Simulation summary

Q: What does r2SCAN+U give for barium vanadium oxide (BaVO3) in P1?
A: The atomic volume is 13.0 Å^3/atom.

Q: What does r2SCAN give for ScRhTe in F-43m?
A: The atomic volume is 20.6 Å^3/atom.

Q: What does r2SCAN give for lithium lead oxide (Li8PbO6) in R-3?
A: The atomic volume is 9.2 Å^3/atom.
In the lab, Li8PbO6 (R-3) shows a volume of 9.24 Å³/atom (diffraction).

Task: estimate the r2SCAN+rVV10 result for Ba2AuAs in Fm-3m.
Answer: atomic volume 31.0 Å^3/atom

Q: What does r2SCAN give for Na2(H2SeO3)(SeO4)·H2O in Cmc21?
A: The atomic volume is 11.4 Å^3/atom.

Task: estimate the r2SCAN+rVV10 result for ScOI in C2/m.
Answer: atomic volume 22.3 Å^3/atom

Task: estimate the r2SCAN result for B2 AgZn.
Answer: atomic volume 15.5 Å^3/atom
As measured, AgZn (Pm-3m) has a volume of 15.72 Å³/atom (diffraction).

Task: estimate the r2SCAN+rVV10 result for Sr3P2S8 in R-3c.
Answer: atomic volume 25.9 Å^3/atom

Task: estimate the r2SCAN+U result for barium tin molybdenum oxide (Ba3Sn2MoO9) in C2/m.
Answer: atomic volume 14.0 Å^3/atom

Task: estimate the r2SCAN+rVV10 result for Nb3SBr7 in P3m1.
Answer: atomic volume 25.2 Å^3/atom

Q: What does r2SCAN give for Cs2TiGe3O9 in P63/m?
A: The atomic volume is 15.7 Å^3/atom.
Experimentally, it has a volume of 15.46 Å³/atom (diffraction).

Q: What does r2SCAN+U give for GeV3O9 in Cc?
A: The atomic volume is 14.6 Å^3/atom.